Computed values

PbVO3 in P2_1/m, no. 11, ferromagnetic by PBEsol -> net moment 0.20 μB per atom
pyrochlore Lu2V2O7 in Fd-3m, at 2 GPa by PBEsol -> net moment 0.18 μB per atom [measured: Lu2V2O7 (Fd-3m): net moment = 0.176 μB/atom (at 5 K, by magnetisation measurements, on a polycrystal)]
Pt3Fe3Cu2 in Cmmm, no. 65, lattice parameters set to Ni3Fe3Cu2 values by PBEsol -> net moment 1.06 μB per atom
MnCo3Pt2Ni2 in P-4m2, no. 115 by PBEsol -> net moment 1.31 μB per atom
CoNiAl2 in Fm-3m, no. 225, lattice parameters set to NiAgAl2 values by PBEsol+SOC -> net moment 0.22 μB per atom
Fe2InSi in P4/mmm, no. 123, lattice parameters set to Fe2AlSi values by LDA (VWN) -> net moment 0.08 μB per atom
IrAl2BiO8 in Cmmm, no. 65 by r2SCAN -> net moment 0.16 μB per atom
VTiNbS6 in Cm, no. 8, -2.25% [010] uniaxial strain by LDA -> net moment 0.00 μB per atom
TiWCo9Cu in R3m, no. 160, +1.5% [1-100] uniaxial strain by r2SCAN (remark: doubtful) -> net moment 0.86 μB per atom
MnFe2Al3 in P4/mmm, no. 123 by HSE06 (remark: doubtful: it relaxed to a cell whose proportions differ from the given one's by over 8%) -> net moment 1.49 μB per atom
Ag2CuF4 in Cmce, no. 64, +1% equibiaxial strain in (001), other strain components zero by r2SCAN -> net moment 0.14 μB per atom
Rh2O3(II)-type Fe2O3, under biaxial strain of -2.25% in the (100) plane by PBEsol -> net moment 0.40 μB per atom [measured: unstrained Fe2O3 (γ, defect spinel, Fd-3m): saturation moment per atom = 0.5 μB]
MnSeTe in P3m1, no. 156 by rVV10 -> net moment 1.01 μB per atom
Mo2Ru7Co in P3m1, no. 156 by PBEsol -> net moment 0.04 μB per atom
Ce2Au2O2TeS in Imma by r2SCAN -> net moment 0.12 μB per atom
ZrV2O6 in Cm, no. 8, magnetic ordering: UUD by HSE06 -> net moment 0.07 μB per atom